Computed values

Compound; Space group; System; measured; Theory; Atomic volume [Å^3/atom]
monoclinic SrSnP₂O₈; C2/m; -; SrSnP2O8 (C2/c): volume = 13.23 Å³/atom (293 K, diffraction); SevenNet-l3i5 (machine-learned potential); 14
rhombohedral scandium(III) sulfide; R-3; external pressure of 1.5 GPa; -; MACE-MPA-0 (machine-learned potential); 21
InSiTe3; P-31m; -; -; HSE06+D3(BJ); 29
rhombohedral Sn₅Se₄Te; R-3m; -; -; PET-MAD-S 1.6 (machine-learned potential); 28